Within Boltzmann equation in r2SCAN, monoclinic PdSe2 is found to have a r2SCAN BTE coherent share of κ_lat at 300 K of 0.73 %, a κph anisotropy ratio (max/min, 300 K, r2SCAN-BTE) of 2.33, a lattice thermal conductivity along the least conductive direction at 300 K (BTE, r2SCAN) of 4.93 W/(m K), a mean fractional phonon linewidth at T = 300 K from r²SCAN Boltzmann transport calculations of 0.63 %, a lattice thermal conductivity (κxx + κyy + κzz)/3 at 300 K (r2SCAN, BTE) of 8.26 W/(m K) and an average lattice thermal conductivity at 300 K for a grain size of 50 nm (r2SCAN) of 4.2 W/(m K). When PdSe2 (Pbca) is measured, the thermal conductivity is 25.35 W/(m K) (nanostructure, 7.2 nm, in the basal plane, 295 K, micro-Raman thermometry). GdYH2O2 [P4/nmm] was studied in Boltzmann equation in r2SCAN, where its r2SCAN BTE coherent share of κ_lat at 300 K equals 2.93 % and its mean fractional phonon linewidth at T = 300 K from r²SCAN Boltzmann transport calculations equals 1.68 %. Within Boltzmann equation in r2SCAN, Tl2Ba2Mg11Sb2F34 [P-1] is found to have a r2SCAN BTE coherent share of κ_lat at 300 K of 59.00 %, a κph anisotropy ratio (max/min, 300 K, r2SCAN-BTE) of 1.20, a lattice thermal conductivity along the least conductive direction at 300 K (BTE, r2SCAN) of 1.10 W/(m K), a mode-averaged phonon linewidth normalized by frequency at 300 K with the r2SCAN meta-GGA of 4.5 % and a lattice thermal conductivity (κxx + κyy + κzz)/3 at 300 K (r2SCAN, BTE) of 1.22 W/(m K). Within Boltzmann equation in r2SCAN, chalcopyrite BeSnAs2 [I-42d] is found to have a r2SCAN BTE coherent share of κ_lat at 300 K of 0.41 %, a κph anisotropy ratio (max/min, 300 K, r2SCAN-BTE) of 1.11, a lattice thermal conductivity along the least conductive direction at 300 K (BTE, r2SCAN) of 24.04 W/(m K), a mean fractional phonon linewidth at T = 300 K from r²SCAN Boltzmann transport calculations of 0.27 % and a lattice thermal conductivity (κxx + κyy + κzz)/3 at 300 K (r2SCAN, BTE) of 25.80 W/(m K). Within Boltzmann equation in r2SCAN, AgGa2Si2As5 [Cc] is found to have a r2SCAN BTE coherent share of κ_lat at 300 K of 1.91 %, a κph anisotropy ratio (max/min, 300 K, r2SCAN-BTE) of 1.28, a lattice thermal conductivity along the least conductive direction at 300 K (BTE, r2SCAN) of 7.29 W/(m K), a mean fractional phonon linewidth at T = 300 K from r²SCAN Boltzmann transport calculations of 0.70 %, a lattice thermal conductivity (κxx + κyy + κzz)/3 at 300 K (r2SCAN, BTE) of 8.07 W/(m K) and an average lattice thermal conductivity at 300 K for a grain size of 50 nm (r2SCAN) of 2.5 W/(m K). Within Boltzmann equation in r2SCAN, MnSe [P63mc] is found to have a r2SCAN BTE coherent share of κ_lat at 300 K of 0.67 % and a mode-averaged phonon linewidth normalized by frequency at 300 K with the r2SCAN meta-GGA of 1.6 %. Within Boltzmann equation in r2SCAN, BeGeP2 [Pmma] is found to have a r2SCAN BTE coherent share of κ_lat at 300 K of 0.12 % and a mean fractional phonon linewidth at T = 300 K from r²SCAN Boltzmann transport calculations of 0.33 %. HgTe6 [C2] was studied in Boltzmann equation in r2SCAN+rVV10, where its r2SCAN BTE coherent share of κ_lat at 300 K equals 19.48 %, its κph anisotropy ratio (max/min, 300 K, r2SCAN-BTE) equals 1.26, its lattice thermal conductivity along the least conductive direction at 300 K (BTE, r2SCAN) equals 0.54 W/(m K), its mean fractional phonon linewidth at T = 300 K from r²SCAN Boltzmann transport calculations equals 3.46 % and its lattice thermal conductivity (κxx + κyy + κzz)/3 at 300 K (r2SCAN, BTE) equals 0.60 W/(m K). Be9Sb2SiTe8 [Pmm2] was studied in Boltzmann equation in r2SCAN+rVV10, where its r2SCAN BTE coherent share of κ_lat at 300 K equals 0.38 %, its κph anisotropy ratio (max/min, 300 K, r2SCAN-BTE) equals 2.65, its lattice thermal conductivity along the least conductive direction at 300 K (BTE, r2SCAN) equals 16.52 W/(m K), its mean fractional phonon linewidth at T = 300 K from r²SCAN Boltzmann transport calculations equals 0.30 % and its direction-averaged lattice thermal conductivity κL at 300 K from dispersion-corrected r2SCAN equals 34.3 W/(m K). Within Boltzmann equation in r2SCAN, SrCa2Co3N3 [P42/mmc] is found to have a r2SCAN BTE coherent share of κ_lat at 300 K of 3.49 % and a mode-averaged phonon linewidth normalized by frequency at 300 K with the r2SCAN meta-GGA of 1.0 %. Within Boltzmann equation in r2SCAN+rVV10, In2GeTe [I-42d] is found to have a r2SCAN BTE coherent share of κ_lat at 300 K of 1.86 %, a κph anisotropy ratio (max/min, 300 K, r2SCAN-BTE) of 1.15, a lattice thermal conductivity along the least conductive direction at 300 K (BTE, r2SCAN) of 4.90 W/(m K), a mean fractional phonon linewidth at T = 300 K from r²SCAN Boltzmann transport calculations of 1.04 % and a direction-averaged lattice thermal conductivity κL at 300 K from dispersion-corrected r2SCAN of 5.39 W/(m K). Within Boltzmann equation in r2SCAN, SnS2 [Fd-3m] is found to have a r2SCAN BTE coherent share of κ_lat at 300 K of 5.00 %, a κph anisotropy ratio (max/min, 300 K, r2SCAN-BTE) of 1.00, a lattice thermal conductivity along the least conductive direction at 300 K (BTE, r2SCAN) of 6.50 W/(m K), a mean fractional phonon linewidth at T = 300 K from r²SCAN Boltzmann transport calculations of 1.90 % and a lattice thermal conductivity (κxx + κyy + κzz)/3 at 300 K (r2SCAN, BTE) of 6.50 W/(m K). Experimentally, SnS2 (P-3m1) has a thermal conductivity of 3.45 W/(m K) (nanostructure, 16 nm, in the basal plane, 295 K, microfabricated thermoelectric measurement platform). Sr4SiAs4 [P-43n] was studied in Boltzmann equation in r2SCAN+rVV10, where its r2SCAN BTE coherent share of κ_lat at 300 K equals 20.70 %, its κph anisotropy ratio (max/min, 300 K, r2SCAN-BTE) equals 1.00, its lattice thermal conductivity along the least conductive direction at 300 K (BTE, r2SCAN) equals 2.24 W/(m K), its mean fractional phonon linewidth at T = 300 K from r²SCAN Boltzmann transport calculations equals 1.17 % and its direction-averaged lattice thermal conductivity κL at 300 K from dispersion-corrected r2SCAN equals 2.2 W/(m K). Within Boltzmann equation in r2SCAN, Mg2TiO3 [R-3m] is found to have a r2SCAN BTE coherent share of κ_lat at 300 K of 2.00 %, a κph anisotropy ratio (max/min, 300 K, r2SCAN-BTE) of 1.90, a lattice thermal conductivity along the least conductive direction at 300 K (BTE, r2SCAN) of 22.37 W/(m K), a mean fractional phonon linewidth at T = 300 K from r²SCAN Boltzmann transport calculations of 0.40 % and an average lattice thermal conductivity at 300 K (r2SCAN) of 35.9 W/(m K). OsW2Te4 [P1] was studied in Boltzmann equation in r2SCAN+rVV10, where its r2SCAN BTE coherent share of κ_lat at 300 K equals 0.90 %, its κph anisotropy ratio (max/min, 300 K, r2SCAN-BTE) equals 1.10, its lattice thermal conductivity along the least conductive direction at 300 K (BTE, r2SCAN) equals 5.34 W/(m K), its mean fractional phonon linewidth at T = 300 K from r²SCAN Boltzmann transport calculations equals 0.57 % and its lattice thermal conductivity (κxx + κyy + κzz)/3 at 300 K (r2SCAN, BTE) equals 5.58 W/(m K). Within Boltzmann equation in r2SCAN+rVV10, LaBiOSe2 [P4/nmm] is found to have a r2SCAN BTE coherent share of κ_lat at 300 K of 7.41 %, a κph anisotropy ratio (max/min, 300 K, r2SCAN-BTE) of 6.00, a lattice thermal conductivity along the least conductive direction at 300 K (BTE, r2SCAN) of 0.64 W/(m K), a mean fractional phonon linewidth at T = 300 K from r²SCAN Boltzmann transport calculations of 3.73 %, a lattice thermal conductivity (κxx + κyy + κzz)/3 at 300 K (r2SCAN, BTE) of 2.77 W/(m K) and a mean phonon thermal conductivity κph at 300 K and 50 nm grain size calculated using r2SCAN with van der Waals corrections of 2.2 W/(m K).